LiSH in Ama2 by r2SCAN meta-GGA -> total (electronic + ionic) dielectric constant 5
rhombohedral thorium nitride fluoride (ThNF) in R$\bar{3}$m by r2SCAN+D4 -> total (electronic + ionic) dielectric constant 18
SrS7O22 in P1 by r2SCAN+rVV10 -> total (electronic + ionic) dielectric constant 5
hexagonal Cl2 Li1 Y1 in P6$_3$/mmc by r2SCAN+rVV10 -> total (electronic + ionic) dielectric constant 16
double perovskite Cs$_2$LiLuCl$_6$ by r2SCAN+rVV10 -> total (electronic + ionic) dielectric constant 8
monoclinic Cl1 Nb1 O4 in P2$_1$ by r2SCAN+rVV10 -> total (electronic + ionic) dielectric constant 17
trigonal potassium hexafluoroplumbate(IV) (K$_2$PbF$_6$) in P31c by r2SCAN meta-GGA -> total (electronic + ionic) dielectric constant 6
rhombohedral indium trifluoride (InF$_3$) in R$\bar{3}$c by HSE06 hybrid DFT -> total (electronic + ionic) dielectric constant 6
α-CaAlF5 in C2/c by r2SCAN+rVV10 -> total (electronic + ionic) dielectric constant 6
Li2TiO3 in Cmc21 by r2SCAN meta-GGA -> total (electronic + ionic) dielectric constant 7 [measured: Li2TiO3 (β, monoclinic, C2/c): static permittivity 22.2 (ceramic, microwave frequency, sintered at 1250 C, not fully dense (3.183 g/cm3))]
double perovskite Cs2NaScCl6 in Fm-3m by r2SCAN+rVV10 -> total (electronic + ionic) dielectric constant 7
rhombohedral Cl1 Na3 S1 in R3c by r2SCAN+rVV10 -> total (electronic + ionic) dielectric constant 6
monoclinic lead tungsten oxide (PbWO$_4$) in P2/c by HSE06 hybrid DFT -> total (electronic + ionic) dielectric constant 24 [measured: PbWO4 (I41/a): static permittivity 21.4 (ceramic, microwave frequency)]
CaLaGaO4 in Cmc21 by r2SCAN meta-GGA -> total (electronic + ionic) dielectric constant 27 [measured: CaLaGaO4 (alloy, I4/mmm): static permittivity 19.5 (microwave dielectric measurement)]
trigonal As2 Li2 Th1 in P$\bar{3}$m1 by HSE06+D3 -> total (electronic + ionic) dielectric constant 19
trigonal As2 F18 Na3 Sb1 in P$\bar{3}$ by r2SCAN meta-GGA -> total (electronic + ionic) dielectric constant 4
Li3NbS4 in P-43m by r2SCAN meta-GGA -> total (electronic + ionic) dielectric constant 4
triclinic C2 N2 O5 Zr2 in P$\bar{1}$ by r2SCAN+rVV10 -> total (electronic + ionic) dielectric constant 10
orthorhombic Mg1 Sb1 Tl1 in Pnma by r2SCAN+rVV10 -> total (electronic + ionic) dielectric constant 38
Zr(SCN)2S in P1 by r2SCAN+rVV10 -> total (electronic + ionic) dielectric constant 25
rhombohedral S2 Tl1 Y1 in R$\bar{3}$m by r2SCAN meta-GGA -> total (electronic + ionic) dielectric constant 23
CsPd2Se3 in R-3m by r2SCAN+rVV10 -> total (electronic + ionic) dielectric constant 12
orthorhombic Cs2 Po1 Se2 in Immm by r2SCAN meta-GGA -> total (electronic + ionic) dielectric constant 28
matlockite-type bismuth(III) oxychloride by r2SCAN+rVV10 -> total (electronic + ionic) dielectric constant 41
orthorhombic titanium(IV) oxide (TiO$_2$) in Pmmn by r2SCAN+D4 -> total (electronic + ionic) dielectric constant 29 [measured: TiO2 (rutile, P42/mnm): static permittivity 173 (single crystal, along the principal crystal axis)]
monoclinic Ba3 Lu4 O24 P6 in P2$_1$ by r2SCAN meta-GGA -> total (electronic + ionic) dielectric constant 10
monoclinic I4 Na1 O12 Y1 in Cc by r2SCAN+rVV10 -> total (electronic + ionic) dielectric constant 12
orthorhombic O7 Sm3 Ta1 in Ama2 by r2SCAN meta-GGA -> total (electronic + ionic) dielectric constant 28
orthorhombic Au1 Na1 S2 in Amm2 by r2SCAN meta-GGA -> total (electronic + ionic) dielectric constant 10
tetragonal K1 Na1 O3 Ti1 in I4mm by r2SCAN meta-GGA -> total (electronic + ionic) dielectric constant 27
triclinic C2 Cl2 N2 S2 Ti1 in P$\bar{1}$ by r2SCAN+rVV10 -> total (electronic + ionic) dielectric constant 20
ZnSc2S4 in Fd-3m by r2SCAN+rVV10 -> total (electronic + ionic) dielectric constant 15